DFT results

1. intermetallic PdAg2 [P-3m1]: SevenNet-0 (machine-learned potential) volume 17.1 Å³/atom
2. ReAlSi [I4mm]: r2SCAN volume 13.5 Å³/atom
3. zinc oxide [F-43m]: HISS volume 11.7 Å³/atom; vs measured: ZnO (P63mc): volume 11.80 Å³/atom (diffraction)
4. Mg2CdHgSe4 (magnesium cadmium mercury selenide) [Pm]: DD-r2SCANH calculated smallest direct gap 2.291 eV
5. intermetallic TiRu2NiAl2 [Cmmm]: r2SCAN density 7.614 g/cm³, mean distance to the nearest neighbour 2.537 Å, lattice constant a 4.207 Å, lattice constant b 12.30 Å, lattice constant c 3.056 Å, mean distance from the Ni site to its 8 nearest neighbours 2.571 Å
6. intermetallic NbVPt8 [Cmmm], keeping the NbVAu8 lattice: PBEsol lowest optical phonon at the zone centre (negative if imaginary) 38.59 cm⁻¹
7. Cs2CaH2F2 [I4/mmm]: r2SCAN+D3(BJ) lowest optical phonon at the zone centre (negative if imaginary) 53.05 cm⁻¹, mean electronic relative permittivity 2.668, long-wavelength refractive index (mean over directions) 1.633, birefringence (extraordinary less ordinary index) -0.010
8. BaSrCdSb2 [Cmc21]: r2SCAN density 5.390 g/cm³, mean distance to the nearest neighbour 3.114 Å, lattice constant a 4.850 Å, lattice constant b 18.69 Å, lattice constant c 7.897 Å, mean distance from the Cd site to its 4 nearest neighbours 2.962 Å